Experimentally, CdF2 (Fm-3m) has a smallest direct gap of 8.7 eV. When cubic CdF$_{2}$ is calculated with HSE06@PBE, the theoretical lowest direct bandgap is 5.624 eV.

When tetragonal HfO$_{4}$Si (No. 141) (at p = 12 GPa) is calculated with GLLB-SC, the theoretical lowest direct bandgap is 9.356 eV.